DFT results

We ran DFT-r2SCAN on the U-Sc-Ni compound U2ScNi9 (R3m) and found that its density is 10.74 g/cm³, its energy above competing phases is 16 meV/atom, its cohesive energy is 5.03 eV/atom and its states at Fermi level is 0.94 per eV per atom.
We ran DFT-r2SCAN on Sc2Tc3Fe (P63/mmc) and found that its bulk modulus is 173 GPa.
We ran r2SCAN+rVV10 on the La-Sn compound LaSn5 (Pmma) and found that its share of the equilibrium shape on its main form of face is 35 % and its elongation of the equilibrium shape is 1.05.
When double perovskite barium nickel tungstate is calculated with r2SCAN+U+rVV10, the density is 7.79 g/cm³ and the energy above competing phases is -40 meV/atom.
When Cu3BS4 (I-42m) is calculated with DFT-r2SCAN, the formation energy is -0.40 eV/atom.
We ran HSE06+D3 on silver mercury aluminum telluride (AgHg2AlTe4) (Pmn21) and found that its calculated least direct gap is 1.14 eV, its calculated band gap with spin-orbit coupling is 0.89 eV, its density is 6.95 g/cm³ and its energy above competing phases is 7 meV/atom.
When Cu3TaTeS3(10-11) (R3m) is calculated with HSE06, as a correction to r2SCAN, the electron affinity by HSE06 is 2.52 eV and the ionisation energy by HSE06 at the most stable face is 5.02 eV.
We ran r2SCAN+rVV10 on a (110) slab of Zr-Ti-Ga compound ZrTi2Ga5 (P4/mbm) and found that its surface energy is 1.76 J/m2.
We ran DFT-r2SCAN on strontium calcium magnesium oxide (Sr8Ca18MgO27) (R-3m) and found that its volume is 14.6 Å³/atom.
As measured, BaSiN2 (Cmce) has an optical gap of 4.1 eV (roughly, at an unstated temperature). When BaSiN2 (Cmce) is calculated with G0W0 from r2SCAN, the calculated band gap by G0W0 is 4.61 eV.
When titanium aluminum oxide (Ti3Al2O) (P4132) is calculated with r2SCAN+rVV10, the shear modulus is 114 GPa and the Young's modulus is 276 GPa.
We ran the study of adsorption in HSE06 (starting from r2SCAN's structures) on trigonal V6C5(2-1-14) and found that its adsorption energy of O by HSE06 is -0.598 eV.
When the Zr-Co-Cu compound Zr4CoCu3 (Pmm2) is calculated with DFT-r2SCAN, the net magnetic moment is 0.00 μB/atom.
We ran the study of adsorption in HSE06 (starting from r2SCAN's structures) on a (001) slab of barium bismuth oxide (Ba5Bi2O2) (Pnma) (slab: large) (remark: at this coverage) and found that its adsorption energy of H by HSE06 is 0.13 eV.
We ran DFT-r2SCAN on Zn2SiO5 (Imm2) and found that its net magnetic moment is 0.00 μB/atom.
Experimentally, Cu2HgGeS4 (Pmn21) has a density of 5.5185 g/cm³ (high-temperature orthorhombic, calculated from X-ray cell). When wurtzite-stannite Cu2HgGeS4 (Pmn21) is calculated with DFT-r2SCAN, the density is 5.51 g/cm³, the energy above competing phases is 1 meV/atom and the cohesive energy is 3.37 eV/atom.
We ran DFT-r2SCAN on niobium vanadium phosphide (NbVP) (Pnma) and found that its density is 6.94 g/cm³, its energy above competing phases is -87 meV/atom, its cohesive energy is 5.82 eV/atom and its states at Fermi level is 0.60 per eV per atom.
We ran DFT-r2SCAN on tantalum monoboride(131) (Cmcm) and found that its surface energy is 3.62 J/m2.
We ran r2SCAN+U on scandium molybdenum oxide (Sc2MoO6) (P321) and found that its volume is 11.6 Å³/atom.
When the Sc-Cu compound ScCu (Pnma) is calculated with DFT-r2SCAN, the formation energy is -0.24 eV/atom.
We ran r2SCAN+rVV10 on ZnAlPS (R3m) and found that its bulk modulus is 85 GPa.
When barium thiocyanate (C2/c) is calculated with evGW0, the calculated band gap is 6.90 eV.
When a (100) slab of tantalum iron silicide (Ta4Fe4Si7) (I4/mmm) is calculated with DFT-r2SCAN, the adsorption energy of H by r2SCAN is -1.02 eV, the adsorption energy of OH by r2SCAN is -1.467 eV and the adsorption energy of H less that of OH by r2SCAN is 0.45 eV.
When the Cu-Hf-Ga compound Cu2HfGa (P63/mmc) is calculated with DFT-r2SCAN, the net magnetic moment is 0.00 μB/atom.